{"formula": "CsInTe2", "sg": "C2/c", "xc": "r2SCAN+rVV10", "hole effective mass along a [mₑ]": 0.67, "m_h* (∥ b) [mₑ]": 0.67, "hole effective mass perpendicular to the ab plane [mₑ]": 31}
{"formula": "SiO2", "sg": "C2/m", "experiment": "SiO2 (P42/mnm): optical gap = 8.75 eV (single crystal, 290 K, optical absorption threshold)", "xc": "r²SCAN", "calculated lowest direct bandgap [eV]": 6.59}
{"formula": "SrScBS4", "sg": "P21/m", "xc": "r2SCAN shifted to the HSE06 gap", "long-wavelength refractive index": 2.41, "high-frequency dielectric constant": 5.83, "refractive index at 589 nm": 2.55, "long-wavelength Δn": 0.084, "birefringence Δn at 589 nm": 0.112, "photon energy at which the direct absorption coefficient reaches 1 μm⁻¹ [eV]": 2.84}
{"formula": "RaNb2F11", "sg": "Ibam", "xc": "r²SCAN", "bandgap calculated with spin–orbit coupling (SOC) [eV]": 0.00}